Computed values

Compound, Symmetry, Case, Functional, Remark, Result, experiment
InS, Pnnm, "+1.5% uniaxial strain along [001], other dimensions held", HSE06, "doubtful: a control may not isolate what it is meant to, or may not be quite as described", theoretical E_gap 2.64 eV, "unstrained InS (orthorhombic, Pnnm): band gap = 1.9 eV"
corundum-type In2O3, R-3c, +2.25% shear strain between [1-100] and [11-20], PBEsol, -, strain energy 1.337 meV per atom; tangential stress 1.479 GPa, -
tetragonal Al2 La1 Si2, P4/mmm, -, HSE06, doubtful, electronic DOS in a window of about ±0.2 eV centered on the Fermi energy 0.355 states/eV per atom, -
Hf3FeRh2, P4/mmm, "+2.4% biaxial strain in the (001) plane, other dimensions held", PBEsol, doubtful, magnetic moment 0.11 μB per atom, -
tetragonal F1 O1 Tb1, P4/nmm, -, PBEsol, -, volumetric mass density 9.172 g/cm³; average distance from each atom to its closest neighbor 2.291 Å; a 3.394 Å; c 6.097 Å; mean O-site bond distance (CN = 13) 2.691 Å, F1 O1 Tb1 (phase not stated): density = 7.89 g/cm³
triclinic Br2 I2 Na2 Zn1, P1, -, r2SCAN, -, ε(0) 4.6, -
hexagonal Ag1 Ga1 Zr1, P6̄2m, -, PBEsol, -, formation energy -0.28 eV per atom, -
triclinic C₅H₁₀N₁₀S₂, P1̄, -, rVV10, doubtful: two programs disagree under rVV10, electron effective mass 2.49 m_0, -
rhombohedral Cd1 Fe6 Si1, R3̄m, no spin, rVV10, -, electronic DOS in a window of about ±0.2 eV centered on the Fermi energy 1.937 states/eV per atom, -
cubic HfO₂, Fm3̄m, -, rVV10+U, -, bulk elastic modulus 246 GPa, "HfO2 (PbCl2 type, Pnma): bulk modulus = 340 GPa"
UCu2Si2, P4/nmm, +2% biaxial strain in the (100) plane, HSE06, -, theoretical E_gap 0.00 eV, "unstrained UCu2Si2 (I4/mmm): band gap = 0 eV (a metal, no gap)"
cubic Cu3 Mg1, Pm3̄m, -, LDA, -, electronic DOS in a window of about ±0.2 eV centered on the Fermi energy 0.291 states/eV per atom; shear modulus (VRH average) 47.64 GPa; polycrystalline Young's modulus (Hill) 127.0 GPa; elastic stiffness c11 153.4 GPa; elastic stiffness c12 114.1 GPa; elastic stiffness c44 84.88 GPa, -
rhombohedral Ga1 Mn1 Rh1 Ru1, R3m, -, SevenNet-l3i5 (machine-learned potential), -, formation energy -0.41 eV per atom, -
trigonal Co3 Ga1 Zn2, P3̄m1, -, PBEsol, -, atomic volume 11.3 Å³/atom, -
triclinic C₄H₅IN₂O, P1̄, -4.5% biaxial strain in the (010) plane, r2SCAN+D3(BJ)-ATM, -, orientationally averaged effective hole mass (harmonic average) 2.985 m_0; strain energy 4.695 meV per atom; mean in-plane stress (negative in compression) -1.568 GPa, -
spinel Ni₂GeO₄, -, -, HSE06, -, theoretical E_gap 3.89 eV, -
MnCoPt2Ni2, P2/m, -, PET-OMat-S (machine-learned potential), -, bulk elastic modulus 191 GPa, -
orthorhombic Li2 O7 Si3, Pbcm, -1.6% uniaxial strain along [100], HSE06, -, theoretical E_gap 7.20 eV, -
tetragonal Ge2 Se1 Sn1 Te2, I4/mmm, -, PBEsol, without LO-TO splitting, ω_max(Γ) 117 cm⁻¹, -
monoclinic C2 N3 Ti8, C2/m, at 12 GPa, r2SCAN, -, d_max from C to its first coordination shell 2.098 Å; ΔV/V_0 -5.409 %, -
orthorhombic Mo1 Nb1 W5, Fmm2, +1.5% biaxial strain in the (001) plane, PET-MAD-S 1.6 (machine-learned potential), -, atomic volume 16.5 Å³/atom, -
trigonal Cr2 Pd1 Te6, P3̄1m, -, LDA, -, electronic DOS in a window of about ±0.2 eV centered on the Fermi energy 0.443 states/eV per atom; spin polarisation of the electronic states near the Fermi level 38.13 %; largest on-site spin moment 2.618 Bohr magnetons, -
SnSSe, Pm, -, MACE-MPA-0+D3(BJ) (machine-learned potential), -, formation energy -0.47 eV per atom, -
orthorhombic Cu1 Pt2 Zn1, Cmmm, -, HSE06, doubtful: it includes the strain energy of another functional's geometry, total-energy difference E − E_I4/mmm 8.01 meV per atom, -
tetragonal Ag1 F1 Ra1 S1, P4/nmm, -, mBJ, -, electron effective mass 0.43 m_0, -
monoclinic Mg2 Se1 Te1, Cm, P3m1 order, r2SCAN, -, theoretical E_gap 2.40 eV, -
rhombohedral CH₆BF₄N₃, R3m, at 6 GPa, GAM, -, theoretical E_gap 5.62 eV, CH6BF4N3 (R3m) at ambient pressure: optical gap = 6.42 eV (UV transmission cut-off edge)
monoclinic Hg1 Pb3 Te4, C2/c, P1 order with 42% unlike pairs, r2SCAN, -, orientationally averaged effective hole mass (harmonic average) 0.272 m_0; energy per atom referenced to the C2/m atomic arrangement 0.665 meV per atom, -
VSn4, I-42m, +2% uniaxial strain along [100], rMS-RPBEl, -, electronic DOS in a window of about ±0.4 eV centered on the Fermi energy 0.466 states/eV per atom; largest on-site spin moment 1.786 Bohr magnetons, -
cubic Ge1 Pt7, Fm3̄m, -, PBEsol, -, atomic volume 15.0 Å³/atom, -
orthorhombic H1 Li1 S1, Pmc2₁, -, PBEsol, -, a 6.105 Å; cell length b 3.864 Å; c 7.724 Å; volumetric mass density 1.459 g/cm³; average distance from each atom to its closest neighbor 1.726 Å, "a = 6.149, b = 3.938, c = 7.834 Å (diffraction, on the paper's own axes); H1 Li1 S1 (P42/mmc): density = 1.38 g/cm³"
orthorhombic Ba1 Ga2 Ir1, Cmmm, -, LDA, -, electronic DOS in a window of about ±0.2 eV centered on the Fermi energy 0.636 states/eV per atom, -